Calculated properties

We ran HSE06 on stannite copper manganese tin sulfide (I-42m, tetragonal) (biaxially strained by +1% in the (110) plane) and found that its net magnetic moment is 0.62 μB per atom. Measurements on unstrained Cu2MnSnS4 (I-42m) find a saturation moment per atom of 0.5875 μB (in a saturating field, 1.4 K, vibrating-sample magnetometry).